Computed values

Compound & Symmetry & System & experiment & Method & Remark & Result \\
\hline
(1 0 0) Na$_3$BiO$_4$ surface & I$\bar{4}$2m & film 7.9 angstroms in thickness & - & DFT-LDA & - & ionization energy 5.84 eV \\
Bi$_2$SbAsSe$_3$Te$_3$ & Pm & - & - & r2SCAN+rVV10 & doubtful: it includes the strain energy of another functional's geometry & formation energy -0.21 eV atom⁻¹ \\
ordered InP$_{0.2}$Sb$_{0.8}$ & R3m & - & - & r²SCAN & doubtful & electronic DOS in a window of about ±0.4 eV centered on the Fermi energy 0.035 states/eV per atom \\
cubic BP & - & - & BP (F-43m): smallest direct gap 4.25 eV (film, photo- and electroreflectance) & r2SCAN+D3(BJ) & - & computed smallest direct gap 3.603 eV \\
SnPt$_2$Se$_6$ & P$\bar{3}$m1 & In replacing Pt, 25% In doping & - & rev-vdW-DF2 & - & electronic DOS in a window of about ±0.4 eV centered on the Fermi energy 0.319 states/eV per atom \\
Y$_3$In$_3$AlGaN$_8$ & Cm & - & - & SevenNet-0+D3(BJ) (machine-learned potential) & doubtful: the cell and its end members may not have kept one structure & ΔH$_{mix}$ relative to Y$_3$In$_3$Al$_2$N$_8$ (Cm) and Y$_3$In$_3$Ga$_2$N$_8$ (Cm) -7.178 meV per atom \\
Pb5SnSe6 & P2/m & Ag substituting for Pb (site 3 of 3), 1 in 10 & - & DFT-LDA & - & computed energy gap between occupied and unoccupied states 0.000 eV \\
BN & P$\bar{6}$m2 & freestanding sheet, 4L & BN (hexagonal (h-BN), P63/mmc): smallest direct gap 6.45 eV (film, doped, 300 K, photocurrent excitation spectroscopy) & PBE0 & - & computed smallest direct gap 6.562 eV \\
(1 0 0) RuSeTe surface & Pmn2$_1$ & film 7.9 angstroms in thickness & - & GGA-PBE & - & average nearest-neighbor distance ⟨d$_{NN}$⟩ 2.459 Å; slab thickness d between the centres of the outermost atoms 6.132 Å; shortest interatomic distance d$_{min}$ 2.351 Å \\
ordered Sn$_{0.125}$Ge$_{0.875}$ & P3m1 & neutral vacancy on the Ge sublattice (site 1 of 7), Sn-rich limit, 32-atom supercell & - & GGA-PBE & doubtful: it includes the strain energy of another functional's geometry & E$_f$ 1.59 eV \\
(1 1 0) Ag surface & - & film 11.7 angstroms in thickness & - & BLYP & - & electronic DOS in a window of about ±0.2 eV centered on the Fermi energy 0.324 states/eV per atom \\
AlN & - & (11$\bar{2}$0)-oriented slab, thickness t ≈ 8 Å & - & GGA-PBE & - & computed bandgap energy 2.69 eV \\